## layered LiO2Rh (R-3m)
DFT-PBEsol results
calculated density: 6.325 g/cm^3
average nearest-neighbor distance: 2.079 Å
lattice parameter a: 3.047 Å
length of lattice vector c: 13.89 Å
mean distance d_avg of the 6 nearest atoms from the Rh site: 2.050 Å
experimental value: a = 3.018, c = 14.2 Å (powder)

## ZrTaSi (Ima2)
DFT-PBEsol results
calculated density: 9.673 g/cm^3
average nearest-neighbor distance: 2.653 Å
lattice parameter a: 5.149 Å
unit-cell parameter b: 6.330 Å
length of lattice vector c: 6.325 Å
mean distance d_avg of the 15 nearest atoms from the Zr site: 3.089 Å

## ZrTiC2 (P4/mmm), 1 + 1 superlattice
DFT-PBEsol results
calculated density: 5.931 g/cm^3
average nearest-neighbor distance: 2.245 Å
lattice parameter a: 3.189 Å
length of lattice vector c: 4.490 Å
mean Zr–neighbor distance (6 nearest neighbors): 2.252 Å
mean Ti–neighbor distance (6 nearest neighbors): 2.252 Å

## N2Sr2Zn (I4/mmm)
DFT-PBEsol results
calculated density: 4.827 g/cm^3
average nearest-neighbor distance: 2.097 Å
lattice parameter a: 3.817 Å
length of lattice vector c: 12.69 Å
mean distance d_avg of the 5 nearest atoms from the Sr site: 2.667 Å
experimental value: a = 3.857, c = 12.935 Å (diffraction)

## InN4Zr3 (Pm-3m)
DFT-PBEsol results
calculated density: 7.616 g/cm^3
average nearest-neighbor distance: 2.297 Å
lattice parameter a: 4.593 Å
mean Zr–neighbor distance (6 nearest neighbors): 2.297 Å
mean In–neighbor distance (6 nearest neighbors): 2.297 Å

## zinc-blende Sn0.5Ge0.5
DFT-PBEsol results
calculated density: 5.562 g/cm^3
average nearest-neighbor distance: 2.647 Å
mean Ge–neighbor distance (4 nearest neighbors): 2.647 Å
mean Sn–neighbor distance (4 nearest neighbors): 2.647 Å

## ordered Al0.25Ga0.75P (P-43m)
DFT-PBEsol results
calculated density: 3.702 g/cm^3
average nearest-neighbor distance: 2.358 Å
lattice parameter a: 5.446 Å
mean Ga–neighbor distance (4 nearest neighbors): 2.357 Å
mean Al–neighbor distance (4 nearest neighbors): 2.361 Å

## Mg4Ag4Bi3Sb (P-43m)
DFT-PBEsol results
calculated density: 7.409 g/cm^3
average nearest-neighbor distance: 2.834 Å
lattice parameter a: 6.591 Å
mean Sb–neighbor distance (4 nearest neighbors): 2.792 Å
mean Bi–neighbor distance (4 nearest neighbors): 2.875 Å

## ordered Ga0.5Al0.5N (P3m1)
DFT-PBEsol results
calculated density: 4.739 g/cm^3
average nearest-neighbor distance: 1.909 Å
lattice parameter a: 3.146 Å
length of lattice vector c: 5.098 Å
mean distance d_avg of the 4 nearest atoms from the Ga site: 1.940 Å

## PbSb2O6-type calcium metaantimonate (P-31m)
DFT-PBEsol results
calculated density: 5.215 g/cm^3
average nearest-neighbor distance: 2.048 Å
lattice parameter a: 5.270 Å
length of lattice vector c: 5.025 Å
mean distance d_avg of the 6 nearest atoms from the Ca site: 2.395 Å
experimental value: a = 5.24, c = 5.022 Å (294 K, diffraction)

## alpha-lanthanum
DFT-PBEsol results
calculated density: 6.708 g/cm^3
average nearest-neighbor distance: 3.632 Å
lattice parameter a: 3.668 Å
length of lattice vector c: 11.80 Å
mean distance d_avg of the 12 nearest atoms from the La site: 3.650 Å
experimental value: density = 6.15 g/cm³ (at STP), a = 3.762 Å (α, hexagonal, 293 K)

## Hg2S (Pn-3m)
DFT-PBEsol results
calculated density: 6.744 g/cm^3
average nearest-neighbor distance: 2.587 Å
lattice parameter a: 5.975 Å
mean distance d_avg of the 2 nearest atoms from the Hg site: 2.587 Å